Crystal, Space group, Case, experiment, Functional, Result
SrScPt, P4/nmm, -, -, r²SCAN+rVV10, net spin moment 0.00 Bohr magnetons per atom
PdSeI, P42/mmc, -, -, optB86b-vdW, average volume per atom 26.6 Å3/atom
Mg2TeSe (11-20), R3m, -, -, r²SCAN, ionization potential (IP) 5.97 eV
HfTi3O8, P2/c, -, -, HSE, E_form -3.28 eV atom⁻¹
SnP2Se6, R3, -, -, r²SCAN, net spin moment 0.00 Bohr magnetons per atom
tetragonal Heusler Rh2FeSn, -, -, saturation moment per atom = 0.925 μB, OFR2, largest atom-resolved magnetic moment 3.20 μ_B; saturation magnetisation μ_0M_s 0.79 T; absolute value of the spin polarization at EF 21 %; energy of the lowest non-ferromagnetic order relative to the ferromagnetic state 92 meV per magnetic atom
Mg2CdZn2Te5, I-4m2, -, -, r²SCAN+rVV10, shear modulus μ 17 GPa; Young's modulus E 44 GPa
CaZnSn, P63/mmc, -, -, r²SCAN, calculated bandgap 0.00 eV
Li6FeH8, Fm-3m, -, -, HSE, calculated Eg^dir 3.11 eV
Ruddlesden-Popper barium orthostannate, I4/mmm, -, -, HSE, calculated Eg^dir 4.72 eV; calculated band gap in the presence of spin-orbit coupling 4.37 eV
MgMnAl, Imma, "double counting: fixed, bands: r2scan, kelvin: 600", -, r²SCAN+DMFT at 600 K with a fixed double counting, magnetic-ion share of the DMFT DOS at the gap edge where that share is smaller (0 if gapless or if a wide band sets the gap) 0.00 %; site-averaged persistent magnetic moment μ_Mn in DMFT 2.60 μ_B
ZrAl3-type Pd3In, I4/mmm, -, -, r²SCAN, net spin moment 0.00 Bohr magnetons per atom